First-principles data

Crystal, Symmetry, Functional, Result, expt.
Se5Th2, "Pbcn, orthorhombic", HSE06+D3, calculated band gap 1.35 eV, -
chalcopyrite silver gallium sulfide, -, LAK, volume 22.7 Å³ per atom, volume = 21.30 Å³/atom (diffraction)
Au2Hf, "I4/mmm, tetragonal", "HSE06, corrected for spin-orbit coupling", formation energy -0.61 eV per atom, -
LiZnN, F-43m, PBEsol, lattice constant a 4.851 Å, "a = 4.877 Å (C1_b, ordered)"